Simulation summary

r2SCAN meta-GGA run on purple plague (AuAl2) (space group Fm-3m), +1.6% biaxial strain in the (110) plane (remark: without LO-TO splitting) finished: maximum zone-center phonon frequency (no LO-TO splitting) = 258 cm-1
DFT (PBEsol) run on YPtP (space group F4̄3m, no. 216) (remark: without LO-TO splitting) finished: maximum zone-center phonon frequency (no LO-TO splitting) = 226 cm-1
MACE-MPA-0 (machine-learned potential) run on TiTa₂Ru₃ (space group P4/mmm, no. 123) finished: atomic volume = 15.5 Å³ per atom
PET-MAD-S 1.6 (machine-learned potential) run on layered lithium niobite, +1.5% biaxial strain parallel to (0001) finished: strain energy = 5.932 meV atom⁻¹, ⟨σ_∥⟩ (tension positive) = 6.494 GPa
DFT (PBEsol) run on ScCu₂ (space group I4/mmm, no. 139) finished: electron-phonon resistivity at 300 K = 12.0 μΩ·cm
MACE-MPA-0 (machine-learned potential) run on AlB2-type zirconium boride, +1% biaxial strain parallel to (101̄0) finished: atomic volume = 10.6 Å³ per atom [observed: unstrained ZrB2 (P6/mmm): volume 10.18 Å³/atom (diffraction)]
HSE03 run on Sb2AlNAs2 (space group I-4m2) finished: theoretical band gap = 0.00 eV
DFT (PBEsol) run on Mo2TaC2N (space group P-3m1) finished: K_0 = 343 GPa
DFT (PBEsol) run on zinc-blende GaP (space group F-43m) finished: K_0 = 85 GPa [observed: bulk modulus 88 GPa (zincblende)]
DFT (PBEsol) run on TiTa₂C₃ (space group I4/mmm, no. 139) finished: ρ_ph(300 K) in the ab plane = 14.74 μΩ·cm, phonon resistivity ρ_ph parallel to c at room temperature = 14.13 μΩ·cm, λ_ep = 0.546, conduction-electron mean free path at room temperature = 6.100 nm
DFT (PBE) run on Al₄P₃As (space group P4̄m2, no. 115) finished: atomic volume = 21.6 Å³ per atom
DFT (PBEsol) run on TiNbN (space group P3m1) finished: θ_D from elastic constants = 579.9 K
DFT (PBEsol) run on AlBP₂ (space group P4̄m2, no. 115), -2.25% biaxial strain parallel to (110) (remark: without LO-TO splitting) finished: maximum zone-center phonon frequency (no LO-TO splitting) = 680 cm-1
DFT (PBEsol) run on TaNbC (space group P3m1, no. 156) finished: min. optical phonon freq. at Γ (imag. as negative) = 149.0 cm-1, ρ_ph(300 K) in the ab plane = 22.55 μΩ·cm, phonon resistivity ρ_ph parallel to c at room temperature = 18.68 μΩ·cm, λ_ep = 0.175, conduction-electron mean free path at room temperature = 14.81 nm
DFT-LDA run on CaMg2Bi2 (space group P-3m1), at 2 GPa finished: m_e* = 0.28 mₑ
GW (G₀W₀@PBE) run on indium monophosphide, uniaxial ε_[001] = +1.5%, ε_⊥ = 0 finished: theoretical band gap = 1.17 eV [observed: unstrained InP (cubic (-43m), F-43m): band gap 1.35 eV]
PET-OMAD-S (machine-learned potential) run on corundum-type diindium trisulfide finished: atomic volume = 22.0 Å³ per atom [observed: volume 21.83 Å³/atom (diffraction)]
DFT (PBEsol) run on cubic zinc monosulfide, uniaxial ε_[111] = +1%, ε_⊥ = 0 finished: theoretical smallest direct gap = 2.023 eV [observed: unstrained ZnS (zinc blende, F-43m): band gap 3.7 eV]
PET-OMAD-S (machine-learned potential) run on half-Heusler titanium cobalt antimonide, +2.4% biaxial strain parallel to (001) finished: strain energy = 16.45 meV atom⁻¹, ⟨σ_∥⟩ (tension positive) = 6.452 GPa
vdW-DF-cx run on GaAlSb₂ (space group P4̄m2, no. 115) finished: atomic volume = 29.7 Å³ per atom
DFT (PBEsol) run on ferroelectric LiNbO3 (space group R3c), at 8 GPa finished: G_H = 77.95 GPa, polycrystalline Young's modulus (Hill) = 199.6 GPa, elastic modulus C11 = 247.8 GPa, elastic modulus C12 = 92.56 GPa, elastic modulus C13 = 102.6 GPa [observed: LiNbO3 (R3c) at ambient pressure: Young's modulus 170 GPa, C12 54.72 GPa (single crystal, 299 K), C13 75.2 GPa (single crystal); LiNbO3 (trigonal, R3c) at ambient pressure: shear modulus 66.86 GPa (single crystal, 298 K, Hill average of single-crystal constants, adiabatic, ultrasonic pulse), C11 203 GPa (298 K)]
DFT (PBE) run on alpha-Ta2C (space group P-3m1) (remark: doubtful) finished: avg. Fermi velocity v_F = 4.060 10⁵ m/s
revPBE run on LaAlGe (space group I41md), +3.6% biaxial strain in the (001) plane finished: atomic volume = 25.5 Å³ per atom [observed: unstrained LaAlGe (I41md): volume 23.23 Å³/atom (diffraction)]
PET-OMAD-S (machine-learned potential) run on pyrite-type rhodium diselenide finished: G_H = 49.26 GPa, polycrystalline Young's modulus (Hill) = 130.7 GPa, elastic modulus C11 = 202.4 GPa, elastic modulus C12 = 86.80 GPa, elastic modulus C44 = 44.25 GPa, ν_VRH = 0.326